DFT results

DFT (PBEsol) gives triclinic HfZr$_3$S$_8$ (space group P1, no. 1) a volume per atom of 19.4 Å³/atom.
PBE+D3(BJ) gives a sheet of InGaSSe (space group R3m) (3 layers) (remark: doubtful) a VBM depth below vacuum of 4.87 eV.
DFT (PBE) predicts that Mo substituting for Zr (Mo$_{\mathrm{Zr}}$) in tetragonal Hf$_3$ZrN$_4$ (space group P4/mmm, no. 123) (1 in 4) has a density of states N(E) averaged over approximately E$_F$ ± 0.4 eV of 0.324 states/eV per atom.
r2SCAN meta-GGA gives a neutral vacancy on the Cr sublattice (V$_{\mathrm{Cr}}$) in a sheet of CrSiTe$_3$ (30-atom cell) a vertical height h between the lowest and highest atoms of 3.732 angstrom, a mean outward relaxation of the nearest neighbours around the defect of 0.181 angstrom and a largest displacement magnitude among host-lattice atoms of 0.185 angstrom.
r2SCAN+rVV10 gives tetragonal ZnCr$_2$O$_4$ (space group I4$_1$/amd, no. 141) a largest on-site spin moment of 2.403 μB.
PBEsol+D3(BJ) gives tetragonal BaSrBi$_6$ (space group P4/mmm, no. 123) a density of states N(E) averaged over approximately E$_F$ ± 0.4 eV of 0.561 states/eV per atom.
DFT (PBEsol) gives the hexagonal WN (11$\bar{2}$0) surface (space group P$\bar{6}$m2, no. 187) (8.6 Å film) a calculated electronic band gap of 0.00 eV.
HSE06@PBE predicts that the (11-20) surface of SnGeSeTe (space group R3m) (4.2 Å film) has a calculated minimum direct band gap of 1.339 eV.
MACE-MPA-0 (machine-learned potential) gives YSc3In2P2N4 (space group C2/m) a Γ-point frequency of the computational cell's topmost phonon branch of 519.0 cm-1.
MACE-MPA-0+D3(BJ) (machine-learned potential) gives Zn substituting for Al (site 3 of 4) in Al4TeSeS2 (space group P3m1) (1 in 16) a substitution energy of 0.61 eV.
r2SCAN meta-GGA gives tetragonal Zn$_5$S$_3$Se$_2$ (space group I$\bar{4}$m2, no. 119) a unit-cell parameter a of 3.891 angstrom and a c-axis lattice parameter of 27.46 angstrom.
r2SCAN meta-GGA predicts that the pyrite-type PdAs$_2$ (001) surface (8.9 Å film) has a work function φ of 5.00 eV.
vdW-DF-C09 gives 6R-CaSi$_2$ (space group R$\bar{3}$m, no. 166) a density of states N(E) averaged over approximately E$_F$ ± 0.4 eV of 0.181 states/eV per atom.
PBE+rVV10L gives the hexagonal NbGe$_2$ (0001) surface (space group P6$_2$22, no. 180) (4.5 Å film) (remark: doubtful: it includes the strain energy of another functional's geometry) an E$_{surf}$ of 1.82 J m⁻².
SevenNet-0 (machine-learned potential) gives the trigonal AgGaO$_2$ (11$\bar{2}$0) surface (space group P3m1, no. 156) (6.3 Å film) an E$_{surf}$ of 0.12 J m⁻².
r2SCAN+rVV10 predicts that the (010) surface of Co3NiSi2 (space group P21/m) (7.3 Å film) (remark: doubtful: it includes the strain energy of another functional's geometry) has an E$_{surf}$ of 2.89 J m⁻².
HSE06 hybrid DFT gives the alpha-quartz GeO$_2$ (0001) surface (5.6 Å film) a CBM depth below vacuum of 5.47 eV.
PBE+D3(BJ) predicts that a two-dimensional crystal of hexagonal PbI$_2$ (space group P6$_3$mc, no. 186) (3 layers) has a CBM depth below vacuum of 3.84 eV.
revPBE+D3(BJ) predicts that the wurtzite GaAs (10$\bar{1}$0) surface (space group P6$_3$mc, no. 186) (13.7 Å film) has a VBM depth below vacuum of 4.73 eV. Experimentally, GaAs (F-43m) has an ionisation energy of 5.4 eV.
revPBE predicts that a neutral vacancy on the Al sublattice (V$_{\mathrm{Al}}$) in hexagonal Mg$_7$Al (space group P$\bar{6}$m2, no. 187) (48-atom cell, Al-rich) (remark: doubtful) has a ΔE$_f$ of 0.62 eV.
r2SCAN+SOC gives Hf substituting for Th (Hf$_{\mathrm{Th}}$) in orthorhombic ThTiB$_4$ (space group Cmmm, no. 65) (1 in 4) a density of states N(E) averaged over approximately E$_F$ ± 0.4 eV of 0.269 states/eV per atom.
PBE+D3 gives the β-Si$_3$N$_4$ (0001) surface (space group P6$_3$/m, no. 176) (5.9 Å film) a CBM depth below vacuum of 3.85 eV. In experiments on Si3N4 (amorphous), the electron affinity is 2 eV.
r2SCAN meta-GGA gives trirutile-type MgBi$_2$O$_6$ (remark: doubtful) a ν (Hill average) of 0.315.
RPBE gives a neutral N interstitial (N$_{\mathrm{i}}$) in hexagonal Ge$_3$Si$_3$N$_8$ (space group P$\bar{6}$, no. 174) (28-atom cell, from the pure elements) (remark: doubtful: it includes the strain energy of another functional's geometry) a ΔE$_f$ of 5.86 eV.
PBE0@PBE gives the rock-salt NaCl (001) surface (space group Fm$\bar{3}$m, no. 225) (8.4 Å film) a CBM depth below vacuum of 1.01 eV. Experimentally, NaCl (Fm-3m) has an electron affinity of 0.5 eV.
vdW-DF-cx predicts that zinc-blende AgBr has a volume per atom of 30.1 Å³/atom. Experiment gives AgBr (Fm-3m) a volume of 24.04 Å³/atom (diffraction).
DFT (PBEsol) predicts that orthorhombic Sc$_2$TaNbO$_8$ (space group C222, no. 21) has a mixing energy relative to ScTaO$_4$ and ScNbO$_4$ in the I$\bar{4}$m2 structure of 0.312 meV per atom.
HSE06@PBE gives the trigonal InGaPAs (11$\bar{2}$0) surface (space group P3m1, no. 156) (6.2 Å film) a CBM depth below vacuum of 4.12 eV.
PBE0@PBE gives rhombohedral WSeTe (space group R3m, no. 160) a calculated minimum direct band gap of 2.595 eV.
PET-MAD-S 1.6 (machine-learned potential) predicts that monoclinic AlIn$_2$GaN$_4$ (space group Pm, no. 6) has a polycrystalline transverse sound velocity of 3.615 km/s and a Θ$_D$ (elastic) of 508.7 K.
r2SCAN meta-GGA predicts that N substituting for O (N$_{\mathrm{O}}$) (site 2 of 2) in trigonal ScCu$_2$InO$_4$ (space group P$\bar{3}$m1, no. 164) (25% N) (remark: doubtful: the cell isn't fully relaxed) has a cell spin magnetic moment of 1 μB and a largest on-site spin moment of 0.494 μB.
HSEsol predicts that the (001) surface of GeSiO4 (space group P21/c) (9.4 Å film) has a CBM depth below vacuum of 4.04 eV.